Simulation summary

Formula	Space group	Case	Method	Average volume per atom [Å³/atom]	lab value
AlZr35	P-6m2, no. 187	treated as non-magnetic	r2SCAN	23	-
ThBiTe	P4/nmm, no. 129	-	r2SCAN	32	-
RuNb15N16	Cm	no spin	r2SCAN	11	-
BiAlO3	Pcca	-	r²SCAN+rVV10	13	-
Lu2WO6	P2/c	-	HSE06	12	volume = 11.96 Å³/atom (300 K, diffraction)
Al7Ag16SiB8NS31	P1, no. 1	treated as non-magnetic	B3LYP	19	-
Cu3GeO4	Pmn21, no. 31	-	r²SCAN+rVV10	11	-
Co2Sc3Si3	Cmcm, no. 63	-	r2SCAN	16	-
Mn3Mg8O11	R-3m, no. 166	-	HSE06	10	-
NiCo2	I4/mmm, no. 139	-	r2SCAN	11	-
GaTi6Sb	Amm2, no. 38	-	r2SCAN	17	-
wurtzite LiCl	-	-	r²SCAN+rVV10	20	LiCl (Fm-3m): volume = 17.00 Å³/atom (diffraction)